Q: What does DFT-r2SCAN give for MoV3O6 [R3] (remark: doubtful)?
A: The density of states within about 0.4 eV of the Fermi level is 0.452 states/eV per atom, the spin polarisation near the Fermi level is 74.30 % and the largest spin moment on one atom is 1.565 μB.

Q: What does DFT-HSE06 give for Zn substituting for In in InAuZrTe3 [P-1] (1 in 6)?
A: The calculated gap between filled and empty levels is 0.000 eV.

Q: What does r2SCAN+SOC give for an orthorhombic IrSi(010) slab (film thickness 8.1 Å)?
A: The density of states within about 0.2 eV of the Fermi level is 0.448 states/eV per atom.

Q: What does DFT-r2SCAN give for a neutral Hg vacancy (site 1 of 5) in MgHg5SeTe5 [P1] (36-atom cell)?
A: The calculated gap between filled and empty levels is 0.000 eV.

Q: What does MS-PBEl give for ZnMg2Si [Amm2]?
A: The density of states within about 0.2 eV of the Fermi level is 0.271 states/eV per atom and the mean Fermi velocity is 8.953 10⁵ m/s.

Q: What does PBEsol+U give for MnPbZnMgO6 [R3]?
A: The volume is 10.9 Å³ per atom.

Task: estimate the BLYP result for Cu substituting for Rh in ZrRh3B [Pm-3m] (1 in 24) (remark: doubtful: it includes the strain energy of another functional's geometry).
Answer: substitution energy 2.00 eV

Q: What does r2SCAN+D3(BJ) give for W2S3Te [P2/m]?
A: The electron effective mass is 0.55 electron masses.

Q: What does DFT-PBEsol give for a neutral vacancy on the Yb sublattice in Rh7Yb4As6 [Im-3m] (34-atom supercell)?
A: The largest spin moment on one atom is 0.240 μB.

Q: What does r2SCAN+D3(BJ)-ATM give for Rb2SnBr2Cl4 [I4/mmm]?
A: The volume is 30.2 Å³ per atom.

Task: estimate the vdW-DF result for a two-dimensional crystal of SnO [Pca21] (N = 2 layers).
Answer: calculated band gap 2.44 eV
Measurements on SnO (P4/nmm) find an optical gap of 4.2 eV (nanostructure, 1 layer, electron energy-loss onset).

Task: estimate the DFT-r2SCAN result for a neutral vacancy on the Ga sublattice (site 1 of 3) in Ga7N3As4 [R3] (42 atoms per supercell, pure elements as reference).
Answer: formation energy 2.97 eV

Task: estimate the DFT-PBEsol result for a neutral vacancy on the Zr sublattice in CuPt6Zr [P4/mmm] (32 atoms per supercell, pure elements as reference).
Answer: formation energy 5.50 eV

Q: What does mBEEF give for a neutral vacancy on the Cl sublattice in CuH3NCl [I213] (48-atom supercell)?
A: The net spin moment of the cell is 1.001 μB and the largest spin moment on one atom is 0.217 μB.

Q: What does DFT-HSE06 give for a Sn dopant on an As site (next to 2 Hf and 4 La) in HfLa4As5 [I4] (substituted fraction x = 1/15)?
A: The density of states within about 0.4 eV of the Fermi level is 0.166 states/eV per atom.

Q: What does SevenNet-l3i5 (machine-learned potential) give for a neutral vacancy on the Ti sublattice (next to 3 Mo, 8 Nb and 3 Ti) in Mo2Nb5Ti5 [C2/m] (36 atoms per supercell, pure elements as reference)?
A: The formation energy is 1.87 eV.

Q: What does r2SCAN+D3(BJ) give for CdI2-type CaI2?
A: The hole mass (harmonic mean over directions) is 0.760 m_e.

Task: estimate the DFT-r2SCAN result for RuTi3Sc2Li2O12 [P1] (remark: doubtful: the cell and its end members may not have kept one structure).
Answer: energy of mixing from LiScTi2O6 and LiScRu2O6 in the Pmc21 structure 4.659 meV/atom

Task: estimate the r2SCAN+rVV10 result for a C dopant on a B site in Co3FeYB [P6/mmm] (substituted fraction x = 1/6).
Answer: density of states within about 0.4 eV of the Fermi level 0.697 states/eV per atom, spin polarisation near the Fermi level -46.32 %, net spin moment of the cell 31.43 μB and largest spin moment on one atom 2.949 μB

Q: What does vdW-DF-cx give for a PtY5Te4(110) slab [I4/mmm] (film thickness 11.9 Å)?
A: The work function is 3.01 eV.

Q: What does DFT-r2SCAN give for the (010) surface of BaPt2GeBi [P21/m] (7.0 Å film)?
A: The work function is 3.50 eV.

Q: What does DFT-PBEsol give for the (110) surface of Hf4ZrC5 [I4/mmm] (9.2 Å film)?
A: The work function is 4.12 eV.

Task: estimate the DFT-PBEsol result for CoFe2 [P-3m1].
Answer: density of states within about 0.2 eV of the Fermi level 0.439 states/eV per atom, spin polarisation near the Fermi level -11.41 % and largest spin moment on one atom 2.699 μB

Task: estimate the DFT-PBEsol result for MoW3Ta [Fmm2].
Answer: volume 15.9 Å³ per atom

Q: What does DFT-r2SCAN give for InZn4Ba2Ge3 [P-4m2]?
A: The density of states within about 0.4 eV of the Fermi level is 0.260 states/eV per atom.

Task: estimate the DFT-PBEsol result for Cu2Pd5AgFe [Fmm2].
Answer: density of states within about 0.4 eV of the Fermi level 0.689 states/eV per atom, spin polarisation near the Fermi level -37.06 %, largest spin moment on one atom 3.222 μB and energy of mixing from FePd6Cu2 and FeAg6Cu2 in the Fmmm structure -9.802 meV/atom

Task: estimate the DFT-PBEsol result for a Nb dopant on a Mo site in MoP2 [Cmc21] (substituted fraction x = 1/12).
Answer: substitution energy -0.26 eV

Q: What does MN12-SX give for As5Te7I [P1]?
A: The calculated widest gap near the Fermi level is 0.808 eV and the calculated gap between filled and empty levels is 0.808 eV.

Task: estimate the DFT-HSE06 result for Te substituting for S in NaHS [R3m] (1 in 12).
Answer: calculated widest gap near the Fermi level 3.955 eV and calculated gap between filled and empty levels 3.955 eV

Task: estimate the DFT-PBEsol result for neutral antisite Ge on the Bi sublattice in La6GeBi2Te3 [C2/m] (36-atom supercell).
Answer: density of states within about 0.4 eV of the Fermi level 0.367 states/eV per atom

Q: What does optB88-vdW give for PdPt6Ir [P4/mmm]?
A: The density of states within about 0.4 eV of the Fermi level is 1.482 states/eV per atom.

Q: What does DFT-HSE06 give for a N dopant on a C site (site 1 of 2) in GaTa4C3 [P63/mmc] (16.7% N substitution)?
A: The density of states within about 0.4 eV of the Fermi level is 0.262 states/eV per atom.